Calculated properties

Within r²SCAN+U, ErFeO3 orthoferrite is found to have an average volume per atom of 11.1 A^3/atom. In experiments on it, the volume is 11.15 Å³/atom (diffraction).
Within r2SCAN, rock-salt RbI is found to have a formation enthalpy of -1.73 eV atom⁻¹. Experiment gives RbI (Fm-3m) a formation enthalpy of -334 kJ/mol (cubic, 298 K).
Within r²SCAN+D3, tetragonal CsPb2Br5 [No. 140] is found to have a c33 of 18.5 GPa, a c44 of 10.5 GPa and a c66 of 17.3 GPa.
Within revTPSS, Th3P4-type La3S4 is found to have a c33 of 128 GPa, a c44 of 34.8 GPa and a c66 of 34.8 GPa.